BaFeBO₄ in Cccm by PBE+U -> lattice parameter along the a axis 9.279 Å, lattice parameter b 16.63 Å, c-axis length 6.206 Å
HfTiN₂ in Pmmn, at 1.5 GPa by PBE -> mean atomic volume 10.6 Å³/atom
ErCrC₄ in Pbam by PBE -> mean atomic volume 10.3 Å³/atom
CsRbGa2BrCl5 in Imm2 by PBEsol -> crystallographic density Dx 3.618 g/cc, average distance from each atom to its closest neighbor 2.692 Å, lattice parameter along the a axis 7.280 Å, lattice parameter b 7.323 Å, c-axis length 10.59 Å, mean distance between the gallium site and the 6 closest atoms 2.604 Å
TaAg₃ in Pm3̄m by PBE+SOC -> near-Fermi-level density of states (DOS, window half-width ≈ 0.2 eV) 1.634 states/eV per atom, Fermi-surface average of vF 1.902 10⁵ m/s
Hf2TiSiO8 in Cmm2, +2% biaxial strain in the (100) plane by PBE -> mean atomic volume 11.4 Å³/atom
Mo₄SSe₇ in Cm, [010] axis strained uniaxially by +0.8% by GFN1-xTB (tight binding) (remark: doubtful: it relaxed to a cell whose proportions differ from the given one's by over 8%) -> me* 1.01 mₑ
V3Al2N in P4132, +1% biaxial strain in the (001) plane by revPBE -> near-Fermi-level density of states (DOS, window half-width ≈ 0.4 eV) 0.615 states/eV per atom
CeRu₂Si₂ in I4/mmm by LDA -> near-Fermi-level density of states (DOS, window half-width ≈ 0.2 eV) 1.222 states/eV per atom, largest local spin magnetic moment μ_spin 0.000 μB
MnBr2 in C2/m, +4.5% shear strain between [010] and [001] by HSEsol -> net magnetic moment μ 0.00 μB/atom
HgMg₂SSe₂ in Imm2 by PBE -> mean atomic volume 26.8 Å³/atom
Ca₂SbVO₆ in P2₁/c by PBE -> formation energy -2.37 eV/atom
HfTiO₄ in Pmn2₁, at 6 GPa by PBE -> longest Ti–neighbour distance in the first coordination sphere 2.012 Å, (V − V0)/V0 -2.678 %
Cu3Co3Ni4 in P4mm by PBE -> near-Fermi-level density of states (DOS, window half-width ≈ 0.2 eV) 0.991 states/eV per atom, spin polarisation near the Fermi level -55.67 %, largest local spin magnetic moment μ_spin 1.704 μB
Cs₂O in R3̄m by revPBE+D3(BJ) (remark: doubtful: it relaxed to a cell whose proportions differ from the given one's by over 8%) -> harmonic mean of the directional hole effective masses 2.719 mₑ
HgMg3S4 in Cm by HSE06@PBE -> calculated lowest direct bandgap 2.650 eV
KLaZr2O6 in P4/mmm, at 10 GPa by PBE -> me* 0.55 mₑ
trigonal GeSb₄Te₇, ε_biax = +1.5% in the (0001) plane by HSE06@PBE (remark: doubtful: the step to a band edge, which was taken from another method's bands, may not hold here) -> calculated bandgap 0.19 eV; vs measured: GeSb4Te7 (amorphous): optical gap 0.5 eV (film, optical transmission)
SiGe in Amm2, ε_biax = -1.2% in the (100) plane by PET-MAD-S 1.6 (machine-learned potential) -> strain energy per atom 3.005 meV per atom, average of the two in-plane principal stresses (tension taken as positive) -1.954 GPa
GeSiO₄ in C2 by LDA -> lattice parameter along the a axis 4.889 Å, lattice parameter b 8.876 Å, c-axis length 8.261 Å, crystallographic density Dx 3.052 g/cc, average distance from each atom to its closest neighbor 1.641 Å, lattice angle β of the conventional cell 91.03 deg
AlIn₅As₆ in Cm, [010] axis strained uniaxially by -1% by MACE-MPA-0 (machine-learned potential) -> mean atomic volume 28.4 Å³/atom
In2AlGaS6 in P-6m2 by SevenNet-0 (machine-learned potential) (remark: without LO-TO splitting) -> highest optical phonon frequency at Γ 384 cm-1
rhombohedral GeSe by PET-MAD-S 1.6 (machine-learned potential) (remark: doubtful: it relaxed to a cell whose proportions differ from the given one's by over 8%) -> mean atomic volume 23.6 Å³/atom; vs measured: GeSe (Pnma): volume 22.57 Å³/atom (diffraction)
α-Ta by PET-OMAD-S (machine-learned potential) -> structural energy difference relative to the P42/mnm form -29.49 meV per atom